Computed values

[r2SCAN] tetragonal intermetallic Pd2Ag2Zn [I4/mmm]: average volume per atom = 15.5 Å^3/atom
[r2SCAN] CuPtTe2 [P-3m1]: average volume per atom = 21.2 Å^3/atom
[r2SCAN+rVV10] tetragonal lithium barium telluride LiBaTe2 [P4/nmm]: average volume per atom = 31.4 Å^3/atom
[r2SCAN] orthorhombic scandium platinum boride ScPt3B [Pma2]: average volume per atom = 14.8 Å^3/atom
[r2SCAN+rVV10] In7Ge2P7 [R3m]: average volume per atom = 25.2 Å^3/atom
[r2SCAN] hexagonal nickel germanide Ni2Ge [P-62m]: average volume per atom = 11.7 Å^3/atom
[r2SCAN+rVV10] tetragonal Sr4PdH3O3 [I4mm]: average volume per atom = 14.8 Å^3/atom
[r2SCAN] ScMgRhSn [F-43m]: average volume per atom = 17.7 Å^3/atom
[r2SCAN+rVV10] beta-SrCN2: average volume per atom = 17.0 Å^3/atom; vs expt.: volume = 17.12 Å³/atom (293 K, diffraction)
[r2SCAN] rhombohedral BaGe2B6 [R3m]: average volume per atom = 14.7 Å^3/atom
[r2SCAN] alpha-Zn3(PO4)2: average volume per atom = 12.9 Å^3/atom; vs expt.: volume = 12.80 Å³/atom (diffraction)
[r2SCAN+U] tetragonal tungsten oxide WO3 [I-42d]: average volume per atom = 16.9 Å^3/atom; vs expt.: WO3 (P21/c): volume = 13.22 Å³/atom (diffraction)
[r2SCAN+rVV10] orthorhombic barium magnesium iodide BaMgI4 [Pnma]: average volume per atom = 44.3 Å^3/atom
[r2SCAN] monoclinic lanthanum titanium oxide La2Ti2O7 [P21]: average volume per atom = 12.7 Å^3/atom; vs expt.: volume = 12.65 Å³/atom (diffraction)
[r2SCANh] rhombohedral BaAl9Bi2Sb7Te [R3m]: average volume per atom = 31.0 Å^3/atom
[HSE06] tetragonal MgCN2 [I-42d]: average volume per atom = 7.5 Å^3/atom
[r2SCAN] cubic Ca3Al2Si3O12 [Ia-3d]: average volume per atom = 10.4 Å^3/atom; vs expt.: volume = 10.40 Å³/atom (298 K, diffraction)
[r2SCAN+U] tetragonal Ba2CuTeO6 [I4/mmm]: average volume per atom = 13.6 Å^3/atom; vs expt.: Ba2CuTeO6 (I4/m): volume = 13.50 Å³/atom (diffraction)
[r2SCAN] cubic intermetallic PaOs2 [Fd-3m]: average volume per atom = 17.9 Å^3/atom
[r2SCAN] hexagonal LaCoTeO6 [P6322]: average volume per atom = 12.9 Å^3/atom
[r2SCAN] orthorhombic magnesium aluminum rhodium oxide MgAlRhO4 [Imma]: average volume per atom = 10.3 Å^3/atom
[rev-vdW-DF2] Bi2Nb3Te5 [I-43m]: average volume per atom = 24.8 Å^3/atom
[r2SCANh] rhombohedral GeTe: average volume per atom = 28.1 Å^3/atom; vs expt.: GeTe (Fm-3m): volume = 26.81 Å³/atom (diffraction)
[r2SCAN] tetragonal intermetallic Zr3Al2 [P4/mbm]: average volume per atom = 20.5 Å^3/atom
[r2SCAN+rVV10] rhombohedral tin fluoride SnF3 [R-3c]: average volume per atom = 19.2 Å^3/atom
[r2SCAN] cubic intermetallic NaCd13 [Fm-3c]: average volume per atom = 23.4 Å^3/atom
[r2SCAN] orthorhombic calcium scandium oxide CaSc2O4 [Pnma]: average volume per atom = 11.7 Å^3/atom; vs expt.: volume = 12.20 Å³/atom (diffraction)
[r2SCAN+rVV10] tetragonal Ba2Ca2Sb2O [I4/mmm]: average volume per atom = 30.1 Å^3/atom
[r2SCAN] tetragonal ordered CdSn0.5Ge0.5P2 [I-4]: average volume per atom = 24.0 Å^3/atom
[r2SCAN] paramontroseite VO2: average volume per atom = 10.6 Å^3/atom; vs expt.: volume = 11.21 Å³/atom (diffraction)
[r2SCAN+rVV10] NiZrS2 [P63mc], no spin: average volume per atom = 16.8 Å^3/atom
[r2SCAN] tetragonal ordered In0.5Ga0.25Al0.25P [I-42m]: average volume per atom = 22.9 Å^3/atom